{"formula": "H|Si3|NC at +1.5% strain with 12×10¹² electrons per cm²", "xc": "VASP (PBE, rigid bands)", "Stark shift of the band gap [meV]": -41, "gate voltage [V]": 1.76, "capacitance-equivalent thickness t_CET [nm]": 1.75}
{"formula": "Cu₂Ni₂Co", "sg": "R3̄m", "xc": "r²SCAN", "remark": "the magnetic order is undecided", "maximum on-site magnetic moment [Bohr magnetons]": 2.01, "magnetisation μ_0M [T]": 0.00, "magnitude of the spin polarization at the Fermi level [%]": 0.0, "energy of the lowest non-ferromagnetic order relative to the ferromagnetic state [meV per magnetic atom]": -2.4}
{"formula": "TiPb₃O₆", "sg": "R3", "xc": "rev-vdW-DF2", "magnetic moment per atom [μ_B/atom]": 0.00}
{"formula": "aluminum-doped 4H-SiC with a doping concentration of 10^20.1 cm⁻³, grown at 1800 °C, an anion share of 0.8 and a hydrogen pressure of 10^0 bar", "xc": "VASP (PBEsol)", "remark": "hydrogen from H2 or its compound with the anion, whichever gives it the lower chemical potential", "log₁₀(p/cm⁻³)": 19.57, "log10(compensating charge concentration [cm^-3])": 16, "μ − μ_sat [eV]": -0.204}
{"formula": "PbRe₄₇", "sg": "P6̄2m", "xc": "r²SCAN", "density [g/cm3]": 20.88, "E_hull (compound itself excluded from the hull) [meV atom⁻¹]": 62, "N(E_F) [per eV per atom]": 0.77}
{"formula": "Ag3PS4", "sg": "Pmn21", "xc": "r2SCAN+rVV10", "magnetic moment per atom [μ_B/atom]": 0.00}
{"formula": "tetragonal BiOI", "sg": "P4/nmm", "xc": "r2SCAN+D4", "volume [Å3/atom]": 24.9, "expt.": "volume 24.16 Å³/atom (diffraction)"}
{"formula": "WSe2, doped with 10^17.5 cm⁻³ As, grown at 1025 °C with anion share 0.25", "xc": "VASP (PBEsol)", "log₁₀(p/cm⁻³)": 17.37, "acceptor energy level [eV]": 0.0789, "μ − μ_sat [eV]": -0.776}
{"formula": "CaSrO₂", "sg": "R3̄m", "xc": "r2SCAN+rVV10", "volume [Å3/atom]": 15.3}
{"formula": "TiNiSr₂O₆", "sg": "Fm3̄m", "xc": "r2SCAN+U", "density [g/cm3]": 5.62}
{"formula": "Mg₂BaGe₂", "sg": "I4/mmm", "case": "(103)-oriented surface", "xc": "r²SCAN", "surface energy γ [J/m2]": 0.60}
{"formula": "AlRu₂La₂", "sg": "P4/mbm", "case": "(001)-oriented surface", "xc": "r²SCAN", "surface energy γ [J/m2]": 0.78}